| crystal | symmetry | system | theory | remark | result | expt. |
|---|---|---|---|---|---|---|
| GaCo5 | Cmmm, No. 65 | - | GGA-PBEsol | - | lowest optical phonon at the zone centre (negative if imaginary) 141.6 cm⁻¹ | - |
| Ge2SSe3 | Pm | - | HSE06+D3(BJ) | - | theoretical band gap 0.5 eV | - |
| Na2HfTeO6 | R-3 | - | CAM-B3LYP+SOC | - | bulk modulus 154 GPa | - |
| CuRu2Nb | P4/mmm, No. 123 | - | HSE | - | lowest optical phonon at the zone centre (negative if imaginary) 144.8 cm⁻¹ | - |
| SrSe | P63/mmc, No. 194 | - | DFT-LDA | - | volume 29 Å³/atom | SrSe (Fm-3m): volume 30.23 Å³/atom (diffraction) |
| Fe3Zn | Pm-3m | - | GGA-PBEsol | - | density of states within about 0.2 eV of the Fermi level 0.926 states/eV per atom; mean Fermi velocity 2.888 10⁵ m/s; spin polarisation near the Fermi level 12.48 %; shear modulus (Hill average) 57.45 GPa; Young's modulus (Hill average) 151.8 GPa; elastic constant C11 160.1 GPa | - |
| Zn2Cu4Si2Se5S3 | P1, No. 1 | +2.25% [001]/[100] shear strain | PBE0 | - | theoretical smallest direct gap 2.781 eV | - |
| Ag3PdNi | P2/m | at 4 GPa | GGA-PBEsol | without LO-TO splitting | highest zone-center phonon frequency 252 cm-1 | - |